First-principles data

According to DD-RSH-CAM, alpha-elemental nitrogen in Pa-3, cubic (uniaxial strain ∥ [110]: -3.6%) has a computed band gap of 14.88 eV. Measurements on N2 (Pa-3) find an optical gap of 8.5 eV (film, 6 K, VUV absorption).

According to DFT (LDA), Rb2NaP in P63/mmc has a mean electron mass of 0.13 electron masses.

At the BEEF-vdW level, Mn2Se3 in R-3c, rhombohedral shows a net moment of 0.00 μB per atom.

According to PET-MAD-S 1.6 (machine-learned potential), S (elemental sulfur) in P3121, trigonal (remark: without LO-TO splitting) has a top optical phonon of 466 cm⁻¹. Measurements on S (orthorhombic S8, Fddd) find a highest zone-centre phonon of 470 cm⁻¹ (powder, Raman).

According to DFT-r2SCAN, BaCaTe2 in P4/mmm, tetragonal (lattice fixed to that of BaSrTe2) has a shear modulus (Hill average) of 18.38 GPa, a Young's modulus (Hill average) of 44.63 GPa, an elastic constant C11 of 49.03 GPa, an elastic constant C12 of 19.77 GPa and an elastic constant C13 of 8.92 GPa.

According to HSE12s, La4YZr3Bi2Sb2 in C2, monoclinic has a density of states within about 0.4 eV of the Fermi level of 1.101 states/eV per atom.

According to PET-OMat-S (machine-learned potential), Ta2VSiC4 in P3m1 has an energy of formation of 0.04 eV per atom.

At the PET-MAD-S 1.6 (machine-learned potential) level, Sn3GeSi10 in R3m, rhombohedral shows a volume of 23.3 Å³ per atom.

According to DFT-PBEsol, La4Ti3O12 in R-3 has a hole mass (harmonic mean over directions) of 1.249 m_e.

At the DFT-r2SCAN level, FeCo5Pd in R3m (-0.8% uniaxial strain along [11-20]) shows a computed band gap of 0.00 eV.

According to DFT-r2SCAN, RhPdAs in P-62m, hexagonal (uniaxial strain ∥ [0001]: +2%) has a volume of 15.0 Å³ per atom.

At the DFT-r2SCAN level, R-niobia (+2.4% uniaxial deformation along [001], cell otherwise fixed) shows a hole mass (harmonic mean over directions) of 1.992 m_e, an energy relative to the unstrained cell of 4.667 meV/atom and a uniaxial stress, positive in tension of 4.484 GPa.

According to DFT (LDA), In2Te5 (diindium pentatelluride) in Cmc21, orthorhombic (remark: doubtful: it includes the strain energy of another functional's geometry) has an energy of formation of -0.18 eV per atom. In experiments on In2Te5 (phase not stated), the formation enthalpy is -191.7 kJ/mol, or -0.2838 eV/atom.

At the DFT-r2SCAN level, FeZn2Al6 in P-62m (+1% biaxial strain in the (0001) plane, other dimensions held) shows a density of states within about 0.2 eV of the Fermi level of 0.379 states/eV per atom, an energy relative to the unstrained cell of 2.406 meV/atom and a mean in-plane stress, positive in tension of 2.652 GPa.

According to revTPSS, Rb2CaSe2O8 in R-3m, rhombohedral has an energy of formation of -1.50 eV per atom.

According to PET-OMat-S (machine-learned potential), Ca2LiGa3Al4 in P-4m2, tetragonal has an energy of formation of -0.30 eV per atom.

According to PET-OMAD-S (machine-learned potential), SrLaAgSe3 in C2/m, monoclinic (+0.75% equibiaxial strain in (010)) has a volume of 27.5 Å³ per atom.

According to DFT-PBEsol, Ti3MoRu3Co in P4mm, tetragonal has an energy of formation of -0.45 eV per atom.

According to rigid-ion Morse (force field), Cu2ScAlO4 in R-3m, rhombohedral has a volume of 11.3 Å³ per atom.

According to DFT-PBEsol, Ba2CaSb2 in P-3m1, trigonal has a volume of 39.4 Å³ per atom.

At the rev-vdW-DF2 level, Mo3TiTe8 in C2/m shows a density of 7.251 g/cm³, a mean distance to the nearest neighbour of 2.744 Å, a lattice constant a of 28.22 Å, a lattice constant b of 3.566 Å, a lattice constant c of 6.327 Å and a β of the conventional cell of 102.6 °.

According to DFT-r2SCAN, Ba2PH in P4/nmm has a mean electron mass of 0.32 electron masses.

At the DFT-r2SCAN level, In5GaP4Sb2 in Pmm2, orthorhombic (-1.6% equibiaxial strain in (010)) shows a lattice constant a of 4.322 Å, a lattice constant b of 4.207 Å, a lattice constant c of 17.85 Å, a density of 5.175 g/cm³, a mean distance to the nearest neighbour of 2.573 Å and a shortest distance from P to its first shell of neighbours of 2.426 Å.

According to HSE06+BSE, Sr3Sc4O9 in R3 has a binding energy of the lowest direct exciton of 0.812 eV, an energy of the lowest bright exciton of 4.375 eV and a refractive index at 589 nm with excitons of 2.027.

According to HSE12s, SrCu4Sn2 in I4/mcm, tetragonal has a volume of 19.1 Å³ per atom.

At the DFT-r2SCAN level, MgPt4Zn3 in I4/mmm, tetragonal shows a density of states within about 0.2 eV of the Fermi level of 0.215 states/eV per atom.

At the PET-OMAD-S (machine-learned potential) level, Ga2Al3BAs6 in Cm, monoclinic (remark: without LO-TO splitting) shows a top optical phonon of 566 cm⁻¹.

At the DFT (LDA) level, Ba3MgTa2O9 in P-3m1 (at 9 GPa) shows a computed smallest direct gap of 3.467 eV.

According to GAM, Zr6NiIn2 in P-62m, hexagonal has an energy of formation of -0.22 eV per atom.

At the DFT-HSE06 level, Hf2Ti2N in Cmmm, orthorhombic shows a volume of 16.5 Å³ per atom.

At the MACE-MPA-0 (machine-learned potential) level, CsAu2P in I41/amd, tetragonal (remark: without LO-TO splitting) shows a top optical phonon of 384 cm⁻¹.

At the DFT-r2SCAN level, Ba2AlBi5 in I4mm shows an elastic constant C33 of 31.74 GPa, an elastic constant C44 of 16.91 GPa, a Poisson's ratio (Hill average) of 0.333, a longitudinal speed of sound in a polycrystal of 2.323 km/s, a transverse speed of sound in a polycrystal of 1.162 km/s and an elastic Debye temperature of 119.4 K.